Comparing methods with experiment: band gap

η-carbide-type Zr4Pd2O: calculated: PBEsol 0.00 eV; r2SCAN 0.00 eV; r2SCAN+rVV10 0.00 eV | lab: 0 eV (a metal, no gap)
CsYZnSe3 (Cmcm): calculated: PBE0 3.80 eV; r2SCAN 2.64 eV; PBEsol 2.06 eV | lab: 2.41 eV ((010) face, optical); 2.29 eV (orthorhombic, single crystal, (001) face)
orthorhombic SrNi2P2: calculated: r2SCAN 0.00 eV | lab: 0 eV (a metal, no gap)
PbBi2Te4 (R-3m): calculated: HSE06+D3 0.77 eV | lab: 0.23 eV (an indirect gap, at 17 K, by angle-resolved photoemission, on a single crystal)
wurtzite-stannite Cu2CdGeSe4: calculated: r2SCAN 0.21 eV; PBEsol 0.00 eV; HSE06 0.94 eV | lab: 1.2 eV (wurtz-stannite, 300 K, direct)
ZrGeTe4 (Cmc21): calculated: PBE0 1.54 eV; PBE 0.41 eV; HSE06 0.75 eV | lab: 0.5 eV (photoresponse onset)
hexagonal Ta5Si3 (P63/mcm): calculated: r2SCAN 0.00 eV; PBE 0.00 eV; LDA 0.00 eV | lab: 0 eV (hexagonal, metallic, no gap)
Y3GaO6 (Cmc21): calculated: PBE0 6.21 eV; HSE06 5.45 eV; GW (G0W0@r2SCAN) 6.03 eV | lab: 5.49 eV (powder, UV-visible absorption)